- monoclinic Cr$_2$PaSe$_6$ (C2/m): r2SCAN+rVV10 net magnetic moment μ 0.6 μB/atom
- tetragonal LiCdInF$_6$ (P4$_2$nm): r²SCAN energy above hull (E$_{hull}$) 30 meV/atom, E$_{coh}$ 3.92 eV atom⁻¹, mass per unit volume 4.85 g/cm^3
- orthorhombic LaPd$_2$P (Cmcm): r²SCAN interband imaginary permittivity ε″ at 0.5 eV 65, interband imaginary permittivity ε″ at 0.75 eV 29, interband imaginary permittivity ε″ at 1 eV 19, interband imaginary permittivity ε″ at 1.25 eV 11, interband imaginary permittivity ε″ at 1.5 eV 11, interband imaginary permittivity ε″ at 2 eV 10
- monoclinic K$_4$CuAgSb$_2$ (C2/m): r2SCAN+rVV10 electron effective mass along a direction 2° from [001] 0.21 m_e, b-axis electron effective mass 0.78 m_e, electron effective mass at 2° from the normal to the bc plane 0.93 m_e
- orthorhombic V$_2$Ni (Fmmm): r²SCAN plasma energy ħω_p 5.38 eV, rms Fermi velocity ⟨v_F²⟩^(1/2) 3.84 ×10⁵ m/s, ρλ 6.82 ×10⁻¹⁶ Ω m², minimum plasma energy ħω_p 4.58 eV, largest intraband plasma frequency 6.69 eV, figure of merit ρλ along the optimal transport axis 4.25 ×10⁻¹⁶ Ω m²
- tetragonal MgMoNi$_{14}$ (P4/mmm): r²SCAN 4d orbital population per Mo atom (occupied states) 5.4, molybdenum 4d band centre (filled states only, Fermi level at zero) -3.48 eV, 3d orbital population per Ni atom (occupied states) 8.8, nickel 3d band centre (filled states only, Fermi level at zero) -2.22 eV
- monoclinic CHKN$_4$O (P2$_1$/c): r2SCAN+rVV10 atomic volume 12 Å³/atom; vs experimental value: volume = 13.24 Å³/atom (298 K, diffraction)
- rhombohedral Cs$_2$SrU$_3$Se$_8$ (R3m): r2SCAN+rVV10 occupied Se 4p band centre relative to the VBM -2.43 eV